Simulation summary

Calculations on the (001) face of NiMn$_{2}$ in Pnma with DFT (r2SCAN) yield a work function Φ of 3.56 eV.
With r2SCAN+rVV10, we obtain for SnInAs in P$\bar{3}$m1 a D$_{calc}$ of 5.55 g/cm^3, an energy above the convex hull of competing phases of 99 meV/atom, a cohesive energy E$_{c}$ of 3.20 eV atom⁻¹ and an electronic density of states at the Fermi level N(E$_{F}$) of 0.04 per eV per atom.
With DFT (r2SCAN), we obtain for B$_{6}$P in Pmna a bulk modulus B$_{0}$ of 172 GPa. In the lab, B6P (rhombohedral, alpha-boron related, R-3m) shows a bulk modulus of 192 GPa (powder, 300 K, synchrotron X-ray diffraction in diamond anvil cell).
With DFT (r2SCAN), we obtain for the (11$\bar{2}$0) face of Co$_{2}$Mn$_{2}$Si in R$\bar{3}$m a work function Φ of 4.57 eV.
With r2SCAN+U, we obtain for MnTiO3 in R3c a D$_{calc}$ of 4.65 g/cm^3 and an energy above the convex hull of competing phases of 37 meV/atom. As measured, MnTiO3 (R3c) has a density of 4.68 g/cm³ (LiNbO3 structure (MnTiO3-II)).
Calculations on Mg$_{2}$ScSi$_{2}$ in P4$_{2}$/mnm with DFT (r2SCAN) yield a formation energy of -0.34 eV atom⁻¹.
With r2SCAN+rVV10, we obtain for Al$_{2}$FeNiS$_{5}$ in P6$_{3}$/mmc a D$_{calc}$ of 3.17 g/cm^3, an energy above the convex hull of competing phases of 136 meV/atom, a cohesive energy E$_{c}$ of 4.43 eV atom⁻¹ and an electronic density of states at the Fermi level N(E$_{F}$) of 0.27 per eV per atom.
Calculations on the (11-20) surface of Mg2HgCdTe4 in R3m with r2SCAN+rVV10 yield an E$_{vac}$ − E$_{VBM}$ of 5.56 eV.
With r2SCAN+U, we obtain for NbNi$_{3}$O$_{6}$ in P$\bar{3}$m1 a formation energy of -1.50 eV atom⁻¹.
With r2SCAN+rVV10, we obtain for GeAs$_{2}$Se$_{5}$ in P2$_{1}$/c a formation energy of -0.19 eV atom⁻¹.
Calculations on AlSrBa$_{2}$N$_{3}$ in P2$_{1}$/m (spin-unpolarized) with DFT (r2SCAN) yield a D$_{calc}$ of 4.96 g/cm^3 and a cohesive energy E$_{c}$ of 4.24 eV atom⁻¹.
With r2SCAN+U, we obtain for ScMnNaO$_{3}$ in R3m a shear modulus of 54 GPa and a Young modulus of 140 GPa.